Within r2SCAN meta-GGA, orthorhombic B4CrW3 [Imm2, no. 44] (uniaxial [100] strain of +0.75%) is found to have an atomic volume of 9.9 Å3/atom.
trigonal ordered Cd0.75Zn0.25S0.75Te0.25 [P3m1, no. 156] was studied in PET-OMAD-S (machine-learned potential), where its atomic volume equals 25.4 Å3/atom.
hexagonal CoSi3Zr2 [P6_3/mmc, no. 194] was studied in vdW-DF3-opt1, where its atomic volume equals 14.4 Å3/atom.
Measurements on Ir2Np (Fd-3m) find a volume of 17.64 Å³/atom (diffraction). Within PET-OMat-S (machine-learned potential), rhombohedral Ir2Np [R-3m, no. 166] is found to have an atomic volume of 17.9 Å3/atom.